Within PBEsol, Ni5Cu3 (I4/mmm) is found to have a near-Fermi-level density of states (DOS, window half-width ≈ 0.2 eV) of 1.300 states/eV per atom, an electron spin polarization in an energy window around E_F of -54.21 % and a largest on-site spin moment of 0.434 Bohr magnetons.
Nb2CSn MAX phase was studied in PBE (remark: without LO-TO splitting), where its ω_max(Γ) equals 625 1/cm.
PdCo (R-3m) (under biaxial strain of -1.5% in the (10-10) plane) was studied in PBEsol, where its cell length a equals 2.664 Å, its unit cell dimension c equals 12.49 Å, its mass per unit volume equals 10.89 g/cm3, its average nearest-neighbour interatomic distance equals 2.581 Å, its minimum distance from Co to its nearest neighbors equals 2.581 Å and its d_max from Co to its first coordination shell equals 2.664 Å.
Within LDA, ordered Ga0.6Al0.4P (Cm) is found to have a cell length a of 12.70 Å, a b of 3.830 Å, a unit cell dimension c of 9.379 Å, a mass per unit volume of 3.496 g/cm3, an average nearest-neighbour interatomic distance of 2.341 Å and a conventional-cell β of 119.5 degrees.
Within SevenNet-l3i5 (machine-learned potential), ReCdSr2O6 (Fm-3m) is found to have a lowest ω_opt(Γ) (< 0 if imaginary) of -173.8 1/cm.
Within PBE+D3(BJ), β-TiBr3 (P63/mcm) (+1.2% biaxial strain in the (0001) plane) is found to have a computed E_gap of 0.00 eV.
Within PBE, a sheet of BiSbSTe2 (remark: doubtful) is found to have a VBM depth below vacuum of 5.12 eV.
Within PET-OMat-S (machine-learned potential), NiS (Cmc21) is found to have a volume of 15.8 Å³ per atom. In the lab, NiS (R3m) shows a volume of 14.02 Å³/atom (diffraction).